Calculated properties

* LiCo2IO6 (R3), +1.5% biaxial strain in the (10-10) plane, other dimensions held: DFT (r2SCAN) (remark: doubtful: two programs disagree under PBEsol) energy relative to the unstrained structure 3.903 meV atom⁻¹
* Co2PdAsTe (P21/m, no. 11): DFT-PBEsol density of states within about 0.2 eV of the Fermi energy 0.465 states/eV per atom
* RhNiMnTa (I-4m2, no. 119), uniaxial strain ε = +0.75% along [001]: PET-OMat-S (machine-learned potential) cell volume per atom 13.9 A^3/atom
* Sn2TiNbSe8 (C2/m, no. 12): PET-OMat-S (machine-learned potential) G_Hill 17.55 GPa, polycrystalline Young's modulus (Hill) 43.88 GPa, Poisson's ratio from the Hill-averaged bulk and shear moduli 0.250, polycrystalline longitudinal sound velocity 3.158 km s⁻¹, transverse sound velocity vt of the polycrystalline aggregate 1.822 km s⁻¹, Debye characteristic temperature from elastic data 202.2 K
* FeSi-type chromium monogermanide, uniaxial strain ε = +0.75% along [111]: DFT (LDA) magnetic moment per atom 0.42 μ_B/atom
* TaW3Se8 (P-6m2, no. 187): GFN1-xTB (tight binding) (remark: without LO-TO splitting) ω_max(Γ) 308 1/cm
* NpLi4O5 (I4/m, no. 87): DFT (r2SCAN) magnetic moment per atom 0.10 μ_B/atom
* Tl3AlNi6Y2 (C2/m, no. 12), biaxial ε∥ = +3%, (100) plane: DFT (r2SCAN) cell volume per atom 17.4 A^3/atom
* InTlNa2Br4 (P2/m, no. 10), ordered, space group P2/m, 46% unlike pairs: PET-MAD-S 1.6 (machine-learned potential) cell volume per atom 31.3 A^3/atom
* Mo3ZrSe2Te6 (P3m1, no. 156), fixed TiMo3Se2Te6 cell: rev-vdW-DF2 density of states within about 0.4 eV of the Fermi energy 0.329 states/eV per atom
* PbSnZnTe3 (Imm2): DFT-PBEsol enthalpy of formation -0.23 eV/atom
* TaMoCo5Ni (P4/mmm): DFT-PBEsol enthalpy of formation -0.18 eV/atom
* Ga5AlN5As (P3m1, no. 156): GAM theoretical electronic band gap 0.00 eV
* AlHf2O (P63/mmc, no. 194): hybrid DFT (HSE06) cell volume per atom 15.4 A^3/atom
* HgZn7Se7Te (P3m1, no. 156), uniaxial strain ε = +2% along [0001]: PET-OMat-S (machine-learned potential) energy relative to the unstrained structure 2.656 meV atom⁻¹, uniaxial stress σ (positive in tension) 1.686 GPa
* SnAuScS3 (Cmcm, no. 63): DFT (r2SCAN) electron effective mass m* 0.35 m_e
* Ga2Al2CoFe2 (Fmmm, no. 69), -4.5% (001) biaxial strain, out-of-plane dimension fixed: DFT-PBEsol density of states within about 0.2 eV of the Fermi energy 0.459 states/eV per atom, energy relative to the unstrained structure 81.88 meV atom⁻¹, average in-plane stress (tensile positive) -24.98 GPa
* CsCaClBr2 (Cmcm): DFT (r2SCAN) compression modulus 21 GPa
* SnAu14Mn (P4/mmm, no. 123): MACE-MPA-0 (machine-learned potential) compression modulus 120 GPa
* Tb3TlRb2S6 (C2/m, no. 12), 1 GPa: TASK maximum site-projected spin moment 5.815 μ_B
* Y4AgLi3Se8 (P-3m1, no. 164): PET-OMAD-S (machine-learned potential) single-crystal elastic constant C44 17.62 GPa, Poisson's ratio from the Hill-averaged bulk and shear moduli 0.267, polycrystalline longitudinal sound velocity 3.913 km s⁻¹, transverse sound velocity vt of the polycrystalline aggregate 2.206 km s⁻¹, Debye characteristic temperature from elastic data 258.3 K
* HfTi2CrN4 (R3m, no. 160): DFT (r2SCAN) density of states within about 0.2 eV of the Fermi energy 0.304 states/eV per atom, degree of spin polarisation around EF -15.46 %, maximum site-projected spin moment 2.598 μ_B
* ReV2S6 (Cm, no. 8), uniaxial strain ε = -0.75% along [010]: HSE06+D3(BJ) theoretical electronic band gap 0.00 eV
* SnHgNa2Cl6 (R3, no. 146): DFT-PBEsol G_Hill 7.69 GPa, polycrystalline Young's modulus (Hill) 21.16 GPa, single-crystal elastic constant C11 38.47 GPa, single-crystal elastic constant C12 23.78 GPa, single-crystal elastic constant C13 23.58 GPa
* Mn2CoMg (F-43m): DFT-PBEsol (remark: not the ground state) cell volume per atom 13.0 A^3/atom
* Co4Hf6Si3Ge3 (Amm2, no. 38): DFT (r2SCAN) cell volume per atom 15.4 A^3/atom
* AuCu7 (Fm-3m): WC compression modulus 168 GPa
* BiCu2YO2Se2 (Cmm2, no. 35), 5 GPa: DFT (r2SCAN) maximum first-shell bond length around yttrium 2.261 angstrom, ΔV/V -4.954 %
* Cd2Hg2ZnSe3S2 (Cm), +2% biaxial strain in the (100) plane: DFT (r2SCAN) energy relative to the unstrained structure 4.822 meV atom⁻¹, average in-plane stress (tensile positive) 1.535 GPa
* BC8 carbon: MS2 (remark: doubtful: it includes the strain energy of another functional's geometry) energy relative to the C2/m phase 526.0 meV atom⁻¹
* La2IrIn8 (P4/mmm): r²SCAN+rVV10 (remark: doubtful: it includes the strain energy of another functional's geometry) enthalpy of formation -0.56 eV/atom
* CuAsS (Pbcn, no. 60): PET-OMat-S (machine-learned potential) cell volume per atom 19.7 A^3/atom [observed: CuAsS (Pnma): volume = 19.35 Å³/atom (298 K, diffraction)]